Calculated properties

When GaBP2 (R3m) is calculated with DFT (PBEsol) (remark: doubtful), the mean clamped-ion dielectric constant is 10.67 and the directionally averaged long-wavelength refractive index is 3.267. When O3-CoLiO2 is calculated with DFT (PBEsol) (remark: doubtful), the mean clamped-ion dielectric constant is 8.864, the lattice thermal conductivity (κ_xx + κ_yy + κ_zz)/3 at 300 K is 29.04 W/mK, the basal-plane (⊥ c) lattice thermal conductivity at T = 300 K is 39.78 W/mK, the c-axis component of the lattice thermal conductivity tensor at 300 K is 7.561 W/mK, the average lattice thermal conductivity of the isotopically pure crystal at 300 K is 29.55 W/mK and the directionally averaged long-wavelength refractive index is 2.977. In experiments on CoLiO2 (R-3m), the thermal conductivity is 4 W/(m K) (polycrystal, 280 K, steady-state).